Simulation summary

| Crystal | Symmetry | System | Theory | Remark | Result | experiment |
|---|---|---|---|---|---|---|
| ordered CdS0.5Se0.5 | P-4m2, no. 115 | +4.5% isotropic strain within the (110) plane | TASK | - | calculated min. direct gap 1.969 eV | - |
| scheelite-type CaMoO4 | I4_1/a, no. 88 | - | r²SCANh | - | calculated min. direct gap 4.820 eV | band gap 4.5 eV (tetragonal scheelite, single crystal, optical absorption) |
| ordered PbCdS1.5Te0.5 | Pm, no. 6 | - | r²SCAN | - | calculated min. direct gap 1.610 eV | - |
| ZrSe2Br2 | C2/m, no. 12 | -3.6% equibiaxial strain in (001), other strain components zero | LDA | - | calculated min. direct gap 1.113 eV | - |
| ordered Mg0.25Cd0.75S | C2/m, no. 12 | - | HSE06 | - | calculated min. direct gap 1.761 eV | - |
| Ti4Pt4Pb3Si | Amm2, no. 38 | - | HSE06 | - | calculated min. direct gap 0.986 eV | - |
| tetragonal perovskite KNbO3 | - | - | HLE16 | - | calculated min. direct gap 2.412 eV | - |
| Ca4AsSbO | I4mm | +1.6% biaxial strain in the (100) plane | evGW@r²SCAN | doubtful: differences from other cells or methods may come from unequal k-meshes, smearings or other settings | calculated min. direct gap 2.877 eV | - |
| ordered Sr2Cd0.5Hg0.5As2 | Cm, no. 8 | -0.5% isotropic strain within the (001) plane | DD-RSH-CAM+SOC | - | calculated min. direct gap 0.894 eV | - |
| Sr2GeO4 | Ama2, no. 40 | - | RS-DDH | - | calculated min. direct gap 6.214 eV | - |
| BaSr3O4 | Pm-3m | +2% biaxial strain in the (001) plane | LDA+SOC | - | calculated min. direct gap 1.939 eV | - |
| chalcopyrite CuAlS2 | I-42d, no. 122 | at 4 GPa | GLLB-SC | - | calculated min. direct gap 3.732 eV | CuAlS2 (I-42d) at ambient pressure: band gap 3.6 eV (direct) |
| RaMg2S2O | Immm, no. 71 | - | HISS | - | calculated min. direct gap 3.731 eV | - |
| ordered Hf0.5Ti0.5O2 | I4_1md, no. 109 | - | HSE06 | - | calculated min. direct gap 4.161 eV | - |
| LiI | P-3m1 | - | DD-r²SCANH | - | calculated min. direct gap 6.695 eV | LiI (Fm-3m): band gap 5.9 eV |
| ordered Cd0.6Zn0.4S0.8Se0.2 | R3m, no. 160 | -1.5% uniaxial strain parallel to [11-20] | PBE0+SOC | - | calculated min. direct gap 2.232 eV; ΔE vs. the undeformed cell 1.042 meV/atom; axial stress under uniaxial loading (tensile positive) -0.936 GPa | - |
| Li2CdGeS3Se | Cm, no. 8 | - | PBEsol | - | calculated min. direct gap 1.870 eV | - |
| ordered In0.5Ga0.5P0.25Sb0.75 | Cm, no. 8 | - | r²SCAN | - | calculated min. direct gap 0.287 eV | - |
| ordered Cd0.8Hg0.2S0.2Se0.8 | R3m, no. 160 | - | MN15 | - | calculated min. direct gap 2.029 eV | - |
| Mg2Zn2S3Te | R3m | +1.5% biaxial strain in the (0001) plane | M05 | - | calculated min. direct gap 2.244 eV | - |
| NaLaAuSb | F-43m, no. 216 | - | HSE06 | - | calculated min. direct gap 0.642 eV | - |
| CaAl2Te4 | P4/nbm, no. 125 | +1% equibiaxial strain in (001), other strain components zero | HSE06 | - | calculated min. direct gap 2.041 eV | - |
| Zr2PtNiGe2 | P-4m2 | on the lattice of Ti2PtNiGe2 | N12-SX | - | calculated min. direct gap 1.206 eV | - |
| ordered Cs0.5K0.5CaAs | P4mm, no. 99 | - | r²SCAN | - | calculated min. direct gap 1.955 eV | - |
| InBr2 | C2/m, no. 12 | - | HSE06+D3 | - | calculated min. direct gap 3.223 eV | - |
| In2S3 | R-3c, no. 167 | - | DD-r²SCANH | - | calculated min. direct gap 2.019 eV | In2S3 (β, I41/amd): smallest direct gap 2.03 eV (300 K, optical) |
| NaGaSTe | Cc | on the lattice of AgGaSTe | OFR2 | - | calculated min. direct gap 2.232 eV | - |
| CsAgPbF6 | P312, no. 149 | - | SCAN+rVV10 | - | calculated min. direct gap 1.503 eV | - |
| MgZn2O3 | I-4m2, no. 119 | -2.25% equibiaxial strain in (110), other strain components zero | r²SCAN | - | calculated min. direct gap 2.039 eV | MgZn2O3 (alloy, P63mc): band gap 3.99 eV (film, optical transmission) |
| ordered Mg0.75Hg0.25S | P-43m, no. 215 | -1.5% uniaxial strain parallel to [001] | HSE06 | - | calculated min. direct gap 2.848 eV | - |
| CrVCoSi | F-43m, no. 216 | - | HSE06 | doubtful | calculated min. direct gap 1.426 eV | - |
| MgPb2Sn3Te6 | C2/m, no. 12 | - | r²SCAN | - | calculated min. direct gap 0.957 eV | - |